First-principles data

Task: estimate the PBEsol result for YSc3AlN5 [Cm, #8].
Answer: YSc4N5–YAl4N5 mixing energy (C2/m endmembers as reference) 51.03 meV per atom

Q: What does r²SCAN give for the (11-20) surface plane of ordered Mg0.5Zn0.5O [P3m1, #156] (9.9-Å-thick slab)?
A: The calculated bandgap energy is 2.5 eV.
As measured, Mg0.5Zn0.5O (alloy, P63mc) has a band gap of 4.5 eV (film).

Task: estimate the r²SCAN result for ordered Zr0.2Ti0.8N [C2/m, #12].
Answer: unit-cell edge length a 10.12 Å, b-axis lattice constant 3.049 Å and cell parameter along the c axis 7.479 Å

Task: estimate the optB88-vdW result for cubic Ag2O [Pn-3m] (remark: doubtful).
Answer: elastic modulus C11 75.04 GPa, elastic modulus C12 76.34 GPa and elastic modulus C44 -0.95 GPa

Q: What does PBEsol give for the (11-20) surface of ZrBeSi [P63/mmc] (9.3 Å film)?
A: The avg. NN distance r_NN is 2.353 Å, the height difference between the highest and lowest nuclei in the film is 7.613 Å and the shortest interatomic distance d_min is 2.140 Å.

Q: What does PBE give for the (11-20) surface of Cd2SeTe [P3m1] (6.7 Å film)?
A: The ionization energy is 5.6 eV.

Q: What does PBE give for the (1 1 0) surface plane of rubidium fluorosilicate [Fm-3m, #225] (9.1-Å-thick slab)?
A: The ionization energy is 8.0 eV.

Q: What does optB88-vdW give for a two-dimensional crystal of ordered Hf0.5Zr0.5S2 [P2/m, #10] (2 ML)?
A: The calculated bandgap energy is 1.1 eV.

Task: estimate the r²SCAN result for a two-dimensional crystal of 1T-cobalt ditelluride (2 ML).
Answer: vacuum work function 5.1 eV

Q: What does PBEsol give for TiNbO4 [Cmmm, #65]?
A: The density of states within about 0.2 eV of the Fermi energy is 0.560 states/eV per atom.

Task: estimate the PBE0@PBE result for the (0 0 1) surface plane of rock-salt potassium fluoride (5.4-Å-thick slab).
Answer: calculated lowest direct band-gap energy E_dir 7.663 eV
As measured, bulk KF (Fm-3m) has a band gap of 10.9 eV.

Task: estimate the PBEsol result for a neutral Ba vacancy defect (Vac_{Ba}) (site 1 of 3) in γ-Ba4Ta2O9 [P63/m, #176] (calculated in a cell of 30 atoms) (remark: doubtful).
Answer: calculated maximum gap around the Fermi energy 4.202 eV